Simulation summary

Task: estimate the DFT-HSE06 result for a freestanding sheet of MgCdCl2Br2 [Cm, #8] (3L).
Answer: theoretical direct band gap 4.803 eV

Q: What does PBEsol+D3(BJ) give for a freestanding sheet of rhombohedral bismuth(III) telluride (2L)?
A: The theoretical direct band gap is 0.592 eV.
When bulk Bi2Te3 (R-3m) is measured, the smallest direct gap is 0.18 eV.

Q: What does HSE06@PBE give for the (100) facet of rutile germanium oxide (film 4.4 angstroms in thickness)?
A: The theoretical direct band gap is 4.563 eV.
When bulk GeO2 (rutile, P42/mnm) is measured, the band gap is 4.6 eV (single crystal, spectroscopic ellipsometry).

Q: What does rev-vdW-DF2 give for a freestanding sheet of Ge2SSe [P21/m, #11] (1L)?
A: The theoretical direct band gap is 1.384 eV.
In experiments on bulk Ge2SSe (alloy, Pnma), the smallest direct gap is 1.38 eV (polarised absorption and photoreflectance).

Task: estimate the DFT-PBEsol result for Pb2SeTe [P-1] (remark: doubtful: it relaxed to a cell whose proportions differ from the given one's by over 8%).
Answer: theoretical direct band gap 0.398 eV
In experiments on PbSe0.5Te0.5 (alloy, Fm-3m), the band gap is 0.3 eV (300 K, optical gap).

Q: What does HSE06@PBE give for the (11-20) facet of α-lithium metaaluminate [R-3m, #166] (film 4.2 angstroms in thickness)?
A: The theoretical direct band gap is 4.147 eV.

Q: What does DFT (LDA) give for the (11-20) facet of Ge2Si [P3m1, #156] (slab thickness 7.9 Å, H-passivated)?
A: The theoretical direct band gap is 1.147 eV.

Q: What does HSE06@PBE give for the (010) facet of Cd3S2Se [Imm2, #44] (film 18.8 angstroms in thickness)?
A: The theoretical direct band gap is 1.922 eV.

Task: estimate the PBE+U result for the (010) facet of titania (TiO2) [Pnma, #62] (film 5.7 angstroms in thickness).
Answer: theoretical direct band gap 3.629 eV
In the lab, bulk TiO2 (anatase, I41/amd) shows a smallest direct gap of 3.5 eV.

Task: estimate the HSEsol result for MgZnO2 [R3m, #160].
Answer: theoretical direct band gap 3.172 eV
In experiments on MgZnO2 (alloy, P63mc), the band gap is 4.5 eV (film).

Q: What does HSE06@PBE give for tetragonal BiOBr [P4/nmm]?
A: The theoretical direct band gap is 3.302 eV.
As measured, it has a smallest direct gap of 3.0 eV (293 K, optical absorption).

Task: estimate the DFT (LDA) result for the (010) facet of M'-yttrium orthotantalate (film 16.3 angstroms in thickness).
Answer: theoretical direct band gap 4.110 eV
In experiments on bulk YTaO4 (C2/c), the band gap is 5.0 eV (transmittance).

Task: estimate the PBE0@PBE result for the (11-20) surface of wurtzite CdTe [P63mc] (11.7 Å film).
Answer: theoretical direct band gap 2.746 eV
In the lab, CdTe (P63mc) shows a band gap of 1.47 eV (film, UV-Vis absorption).

Q: What does DFT-PBE give for the (110) facet of calcium metavanadate (CaV2O6) [C2/m, #12] (film 10.4 angstroms in thickness)?
A: The theoretical direct band gap is 2.532 eV.

Task: estimate the HSE06@PBE result for ZrSSe [P3m1].
Answer: theoretical direct band gap 2.340 eV

Task: estimate the HSE06@PBE result for antimony tritelluride (Sb2Te3) [Pnma, #62].
Answer: theoretical direct band gap 0.778 eV

Task: estimate the DFT-HSE06 result for the (110) facet of half-Heusler ScAuSn (film 9.2 angstroms in thickness).
Answer: theoretical direct band gap 0.178 eV

Task: estimate the DFT (LDA) result for a freestanding sheet of CdI2-type tin(IV) selenide (1L).
Answer: theoretical direct band gap 0.985 eV
Measurements on bulk SnSe2 (CdI2 type (C6), P-3m1) find a smallest direct gap of 1.62 eV (direct transition, optical absorption).

Task: estimate the r2SCAN+rVV10 result for the (110) facet of aluminium arsenide (AlAs) (film 8.1 angstroms in thickness).
Answer: theoretical direct band gap 2.000 eV
Experimentally, bulk AlAs (zincblende, F-43m) has a smallest direct gap of 3.03 eV (300 K, excitonic gap, photoluminescence).

Q: What does DFT-HSE06 give for the (100) facet of orthorhombic strontium zirconium oxide [Pnma, #62] (film 8.8 angstroms in thickness)?
A: The theoretical direct band gap is 5.027 eV.

Q: What does PBE+D3 give for a sheet of BiSbTe3 [C2/m] (1 layer)?
A: The theoretical direct band gap is 1.099 eV.

Task: estimate the GLLB-SC result for the (100) surface of Si3GeSn2 [I-4m2] (6.2 Å film, hydrogen-capped).
Answer: theoretical direct band gap 1.627 eV

Q: What does PBE0@PBE give for the (11-20) facet of yttrium monoaluminate (YAlO3) [R-3c, #167] (film 10.5 angstroms in thickness)?
A: The theoretical direct band gap is 6.538 eV.

Q: What does WC give for CaBe2CS [P3m1, #156]?
A: The theoretical direct band gap is 2.108 eV.

Q: What does DFT-HSE06 give for the (11-20) surface of CdBe4S3Se2 [R3m] (5.4 Å film)?
A: The theoretical direct band gap is 3.409 eV.

Task: estimate the DFT-HSE06 result for a (001) film of PbS (about 15 Å thick, with Zn for the outermost Pb) (remark: doubtful: the gap is so narrow that the bands may be crossed or inverted).
Answer: theoretical direct band gap 0.904 eV

Q: What does DFT-PBE give for the (010) facet of BaAl2Si2 [Pnma, #62] (film 8.5 angstroms in thickness)?
A: The theoretical direct band gap is 0.511 eV.

Q: What does r2SCANh give for the (100) surface of KAgSb2S4 [C2] (13.6 Å film)?
A: The theoretical direct band gap is 2.307 eV.

Task: estimate the revPBE+D3(BJ) result for the (11-20) surface of CuGaPCl [R3m] (3.9 Å film).
Answer: theoretical direct band gap 2.341 eV

Task: estimate the DFT-HSE06 result for the (11-20) facet of CdHgSe2 [P3m1, #156] (film 6.6 angstroms in thickness).
Answer: theoretical direct band gap 2.131 eV

Task: estimate the r2SCAN+D3(BJ) result for the (001) surface of beta-Ga2O3 [C2/m] (11.3 Å film).
Answer: theoretical direct band gap 1.797 eV
In the lab, bulk Ga2O3 (β, C2/m) shows a smallest direct gap of 4.9 eV (ARPES).

Task: estimate the DFT-PBEsol result for the (001) surface of CaWO4 [I41/a] (8.6 Å film).
Answer: theoretical direct band gap 3.836 eV